ThCr2Si2-type BaPd2As2 in I4/mmm
functional: LAK
longitudinal speed of sound: 3.91 km/s
transverse speed of sound: 2.11 km/s
Debye temperature: 247 K
experimental value: BaPd2As2 (ThCr2Si2-type tetragonal, I4/mmm): Debye temperature 137 K (single crystal, calorimetric, specific heat)

MnGeO3 in Pbca
functional: revPBE
longitudinal speed of sound: 4.48 km/s
transverse speed of sound: 2.63 km/s
Debye temperature: 366 K
experimental value: Debye temperature 230 K (orthopyroxene (enstatite type), calorimetric, from heat capacity between 15.6 and 29 K); MnGeO3 (ilmenite structure, R-3): longitudinal speed of sound 6.96 km/s (polycrystal), transverse speed of sound 3.61 km/s (polycrystal)

α-NbO2 in I41/a
functional: LDA
longitudinal speed of sound: 7.53 km/s
transverse speed of sound: 3.68 km/s
Debye temperature: 545 K
experimental value: longitudinal speed of sound 7.877 km/s (tetragonal, 298 K, Hill average from single-crystal constants, ultrasonic pulse), transverse speed of sound 4.041 km/s (tetragonal, 296 K, Hill average from single-crystal constants, ultrasonic pulse), Debye temperature 596 K (low-temperature phase (distorted rutile), from elastic constants)

CeNi2Al3 in P6/mmm
functional: rVV10
longitudinal speed of sound: 6.06 km/s
transverse speed of sound: 3.53 km/s
Debye temperature: 458 K

orpiment (As2S3) in P21/c
functional: SCAN
longitudinal speed of sound: 2.94 km/s
transverse speed of sound: 1.69 km/s
Debye temperature: 164 K
experimental value: As2S3 (amorphous): longitudinal speed of sound 2.6 km/s (298 K), transverse speed of sound 1.49 km/s (290 K), Debye temperature 165 K (low-temperature limit)

B2 CuZn
functional: vdW-DF-cx
longitudinal speed of sound: 4.56 km/s
transverse speed of sound: 2.02 km/s
Debye temperature: 255 K
experimental value: Debye temperature 299 K

chalcopyrite copper indium telluride
functional: optB86b-vdW
longitudinal speed of sound: 3.48 km/s
transverse speed of sound: 1.78 km/s
Debye temperature: 188 K
experimental value: longitudinal speed of sound 3.516 km/s (polycrystal, 295 K, ultrasonic pulse-echo), transverse speed of sound 1.853 km/s (polycrystal, 295 K, ultrasonic pulse-echo), Debye temperature 195 K (chalcopyrite, calorimetric, 0 K value, low-temperature specific heat)

rocksalt sodium fluoride in Fm-3m
functional: optB86b-vdW
longitudinal speed of sound: 5.75 km/s
transverse speed of sound: 3.44 km/s
Debye temperature: 485 K
experimental value: longitudinal speed of sound 5.66 km/s (rock salt, polycrystal), transverse speed of sound 3.323 km/s (NaCl structure, polycrystal, derived from elastic constants and density, VRH average), Debye temperature 492 K (NaCl structure, 298 K, from elastic constants)